{"formula": "GeSi3O8", "sg": "Immm", "xc": "PBE", "calculated band gap [eV]": 3.7}
{"formula": "In3Al2NP4", "sg": "R3m", "xc": "PBE", "remark": "doubtful: it includes the strain energy of another functional's geometry", "formation energy [eV per atom]": -0.2}
{"formula": "Nb2RuFe", "sg": "P4/mmm", "xc": "PBEsol", "formation energy [eV per atom]": -0.2}
{"formula": "RbPb2O6I", "sg": "Fm-3m", "xc": "r2SCAN", "calculated band gap [eV]": 2.3}
{"formula": "Cu2Co3", "sg": "P-3m1", "xc": "PBE", "density [g/cm³]": 7.926, "mean distance to the nearest neighbour [Å]": 2.353, "lattice constant a [Å]": 3.897, "lattice constant c [Å]": 4.841, "mean distance from the Co site to its first shell of neighbours [Å]": 2.555}
{"formula": "LiTaO3", "sg": "Cmcm", "expt.": "LiTaO3 (hexagonal, R3c): formation enthalpy -1419.2 kJ/mol (298 K)", "xc": "SevenNet-0 (machine-learned potential)", "formation energy [eV per atom]": -2.6}
{"formula": "NiPdSi2", "sg": "Pmc21", "xc": "PET-OMat-S (machine-learned potential)", "formation energy [eV per atom]": -0.5}
{"formula": "TaO2F", "sg": "P4/mmm", "case": "-1.5% uniaxial strain along [110]", "expt.": "unstrained TaO2F (perovskite-type with empty A site, Pm-3m): band gap 4.1 eV (powder, diffuse reflectance)", "xc": "RPBE", "calculated smallest direct gap [eV]": 2.491}